DFT-HSE06 gives rhombohedral CsIBr<sub>2</sub> (R-3m) a lowest optical phonon at the zone centre (negative if imaginary) of 30.75 cm⁻¹. DFT-PBEsol predicts that cubic Mg<sub>4</sub>TeSe<sub>3</sub> (Pm-3m) has a lowest optical phonon at the zone centre (negative if imaginary) of 51.52 cm⁻¹. DFT-PBEsol gives Sc4As3Se (Pm-3m) a lowest optical phonon at the zone centre (negative if imaginary) of 103.4 cm⁻¹, an electron-phonon coupling constant λ of 0.190 and an electrons' mean free path at 300 K of 13.25 nm. DFT-HSE06 predicts that hexagonal HfPt<sub>2</sub>Ga (P6<sub>3</sub>/mmc) (+0.75% biaxial strain in the (11-20) plane) has a lowest optical phonon at the zone centre (negative if imaginary) of 61.58 cm⁻¹. DFT-r2SCAN predicts that orthorhombic ScAlN<sub>2</sub> (Pmmn) has a lowest optical phonon at the zone centre (negative if imaginary) of 122.8 cm⁻¹, a mean lattice thermal conductivity at 300 K of 11.40 W/(m K) and a mean lattice thermal conductivity at 300 K with a single isotope of each element of 11.41 W/(m K). DFT-PBEsol predicts that orthorhombic Ti<sub>2</sub>CdN (Cmcm) (on the lattice of Zr2CdN) has a lowest optical phonon at the zone centre (negative if imaginary) of 38.28 cm⁻¹. bond-order (force field) predicts that wurtzite ZnTe (P6<sub>3</sub>mc) has a lowest optical phonon at the zone centre (negative if imaginary) of 58.82 cm⁻¹. PET-OMat-S (machine-learned potential) predicts that Zr3V2CN4 (P3m1) has a lowest optical phonon at the zone centre (negative if imaginary) of 78.76 cm⁻¹. DFT-HSE06 gives PtBaNa2O4 (I-4m2, #119) a lowest optical phonon at the zone centre (negative if imaginary) of 19.75 cm⁻¹. DFT-HSE06 predicts that La4N2S3 (C2/c) has a lowest optical phonon at the zone centre (negative if imaginary) of 64.91 cm⁻¹. DFT-r2SCAN gives AlTaO4 (C2/m) a lowest optical phonon at the zone centre (negative if imaginary) of 96.97 cm⁻¹, a mean lattice thermal conductivity at 300 K of 17.37 W/(m K) and a mean lattice thermal conductivity at 300 K with a single isotope of each element of 17.38 W/(m K). Experimentally, it has a thermal conductivity of 3.9 W/(m K) (polycrystal, 94.5% dense, 298 K, laser flash with DSC heat capacity). DFT-r2SCAN gives tetragonal IrNiIn<sub>4</sub> (P4/mmm) (on the lattice of IrNiSn4) a lowest optical phonon at the zone centre (negative if imaginary) of 82.46 cm⁻¹.